{"formula": "SO", "sg": "P2_1, no. 4", "xc": "r2SCAN+rVV10", "volume [Å³ per atom]": 19.6}
{"formula": "Ba2NiAs2", "sg": "Ibam, no. 72", "xc": "the learned potential PET-OMATPES, at its own relaxed structure and not DFT's", "volume in a learned potential, at its own relaxed structure [Å³ per atom]": 28.96, "formation energy in a learned potential, at its own relaxed structures [eV per atom]": -0.998, "energy above rivals in a learned potential, at its own relaxed structures [meV per atom]": 115}
{"formula": "Co2Pd7Te6", "sg": "C2", "xc": "r2SCAN meta-GGA", "bulk modulus [GPa]": 78}
{"formula": "PtIn2Se5", "sg": "R-3m", "xc": "r2SCAN+rVV10", "formation energy [eV per atom]": -0.40}
{"formula": "HfFe4Si2", "sg": "Pnnm, no. 58", "xc": "r2SCAN meta-GGA", "shear modulus [GPa]": 83, "Young's modulus [GPa]": 213}
{"formula": "CuIn3Te5", "sg": "C2", "xc": "r2SCAN+rVV10", "volume [Å³ per atom]": 33.0}
{"formula": "Y2Mg3P4", "sg": "P-6m2, no. 187", "xc": "r2SCAN+rVV10", "net magnetic moment [μB per atom]": 0.00}
{"formula": "Mn2CrSbS6", "sg": "Cm, no. 8", "xc": "r2SCAN+rVV10", "volume [Å³ per atom]": 20.2}
{"formula": "NiIn2GeO6", "sg": "Pna2_1, no. 33", "xc": "r2SCAN+U", "largest atomic moment [μB]": 1.67, "magnetisation [T]": 0.00, "lead of parallel spins over the best other order [meV per magnetic atom]": -1}
{"formula": "Sc4MnCo6Si", "sg": "P-3m1, no. 164", "xc": "r2SCAN+rVV10", "remark": "the magnetic order is undecided", "net magnetic moment [μB per atom]": 0.00}
{"formula": "TaFeRuSi", "sg": "F-43m", "case": "double counting: fixed, bands: r2scan, kelvin: 600", "xc": "r2SCAN+DMFT at 600 K with a fixed double counting", "magnetic ions' share of the states at the poorer edge of the gap by DMFT, taken as 0 if there is no gap or a wide band sets it [%]": 0.00}
{"formula": "In", "sg": "Fm-3m, no. 225", "case": "non-spin-polarized", "xc": "r2SCAN meta-GGA", "volume [Å³ per atom]": 26.2, "measured": "In (I4/mmm): volume = 25.49 Å³/atom (diffraction)"}
{"formula": "Zr6Ni18CuAl14", "sg": "Pm-3, no. 200", "xc": "r2SCAN meta-GGA", "net magnetic moment [μB per atom]": 0.00}
{"formula": "Ni2Al2O5", "sg": "P21/m", "xc": "r2SCAN+U", "net magnetic moment [μB per atom]": 0.00}
{"formula": "YMgAsS", "sg": "P3m1, no. 156", "xc": "r2SCAN+rVV10", "bulk modulus [GPa]": 69}
{"formula": "Zr2Se5", "sg": "P21/m", "xc": "r2SCAN+rVV10", "density [g/cm³]": 5.79, "cohesive energy [eV/atom]": 5.00}